Calculated properties

When Fe2Pt in No. 65 is calculated with DFT-r2SCAN (remark: without LO-TO splitting), the top optical phonon is 263 cm-1.
We ran vdW-DF3-opt1 on CsMg4PAs2 in No. 123 (under 4.5 GPa pressure) (remark: without LO-TO splitting) and found that its top optical phonon is 342 cm-1.
When LaTiBN in No. 129 is calculated with MACE-MPA-0 (machine-learned potential) (remark: without LO-TO splitting), the top optical phonon is 1105 cm-1.
We ran DFT-r2SCAN on AgAlS2 in R-3m (-3.6% uniaxial strain along [1-100]) (remark: without LO-TO splitting) and found that its top optical phonon is 472 cm-1.
When PdSbSe in Pmn21 is calculated with PET-MAD-S 1.6 (machine-learned potential) (remark: without LO-TO splitting), the top optical phonon is 195 cm-1.
When Ba3HfTiSnO9 in No. 156 is calculated with DFT-PBEsol (remark: without LO-TO splitting), the top optical phonon is 779 cm-1.
We ran rVV10 on GeAsSe in No. 52 (+2.25% [010] uniaxial strain) (remark: without LO-TO splitting) and found that its top optical phonon is 292 cm-1.
When ZrSi3Ge4 in No. 160 is calculated with PET-OMAD-S (machine-learned potential) (remark: without LO-TO splitting), the top optical phonon is 384 cm-1.
We ran DFT-r2SCAN on D019 WCo3 in No. 194 (remark: without LO-TO splitting) and found that its top optical phonon is 299 cm-1.
When CaCl2-type GeO2 in Pnnm (at 4.5 GPa) is calculated with DFT-r2SCAN (remark: without LO-TO splitting), the top optical phonon is 878 cm-1. Experimentally, GeO2 (rutile, P42/mnm) at ambient pressure has a highest zone-centre phonon of 870 cm⁻¹ (B2g Raman).
When N in No. 2 is calculated with rVV10 (remark: doubtful: the differences between the cells may be largely numerical noise or rounding; without LO-TO splitting), the top optical phonon is 2364 cm-1. Measurements on N2 (Pa-3) find a highest zone-centre phonon of 2328 cm⁻¹ (Raman).
When WCo in No. 51 (under biaxial strain of +0.75% in the (001) plane) is calculated with DFT-PBEsol (remark: without LO-TO splitting), the top optical phonon is 268 cm-1.